DFT results

[DFT (PBEsol)] Ba3SSe2 (Immm): formation energy = -2.10 eV/atom
[HSE06 hybrid DFT] HfNi2Cu (I4/mmm, No. 139): density of states within about 0.2 eV of the Fermi level = 0.294 states/eV per atom, mean Fermi velocity = 6.315 10⁵ m/s
[DFT (PBEsol)] Ge2BiInSe5 (Cm, No. 8): lowest optical phonon at the zone centre (negative if imaginary) = -43.73 cm⁻¹
[r2SCAN meta-GGA] SnSi3 (P-3m1, No. 164), +3% [0001] uniaxial strain: lowest optical phonon at the zone centre (negative if imaginary) = 52.53 cm⁻¹, mean lattice thermal conductivity at 300 K = 51.49 W/(m K), lattice thermal conductivity across the c axis at 300 K = 60.67 W/(m K), lattice thermal conductivity along the c axis at 300 K = 33.14 W/(m K), mean lattice thermal conductivity at 300 K with a single isotope of each element = 59.64 W/(m K)
[HSE06 hybrid DFT] Sc2Te2Se (Cc, No. 9): calculated band gap = 1.20 eV
[r2SCAN meta-GGA] C54 TiSi2 (Fddd, No. 70), biaxially strained by +1.6% in the (100) plane, cell otherwise fixed: resistivity at 300 K = 12.9 μΩ cm [observed: unstrained TiSi2 (Fddd): resistivity 16.9 μΩ cm (295 K)]
[HSE06 hybrid DFT] CuNiGaAl (P4mm, No. 99), lattice fixed to that of PdNiGaAl: density of states within about 0.2 eV of the Fermi level = 0.186 states/eV per atom, mean Fermi velocity = 11.31 10⁵ m/s
[r2SCAN meta-GGA] Zn4STe3 (Cm): electron effective mass = 0.15 m_e
[CHGNet 0.3.0 (machine-learned potential)] LiCdCl3 (Pm-3m, No. 221) (remark: without LO-TO splitting): highest zone-center phonon = 209 cm-1
[LDA (VWN)] InAl3N2P2 (P3m1, No. 156): density of states within about 0.2 eV of the Fermi level = 0.090 states/eV per atom
[DFT (PBEsol)] Sc2GaAl (Pmma, No. 51): bulk modulus = 82 GPa
[PET-OMat-S (machine-learned potential)] Ba4Ag3AuAs2P2 (Imm2): transverse speed of sound in a polycrystal = 2.110 km/s, elastic Debye temperature = 231.0 K
[MS-B86bl] BaCa2Ta2O8 (R3m, No. 160) (remark: doubtful: the cell and its end members may not have kept one structure): energy of mixing from Ba3Ta2O8 and Ca3Ta2O8 in the R-3m structure = 50.38 meV/atom
[PET-OMat-S (machine-learned potential)] Sr2BaCaMg2P2As2 (Cm, No. 8): bulk modulus = 40 GPa
[r2SCAN+rVV10] Sn2PbZnSeTe3 (Amm2, No. 38) (remark: doubtful: the gap is so narrow that the bands may be crossed or inverted): calculated band gap = 0.08 eV
[PBEsol+U] K2Na2MgZn3P4 (Fmm2, No. 42), +1% [100] uniaxial strain: volume = 20.9 Å³/atom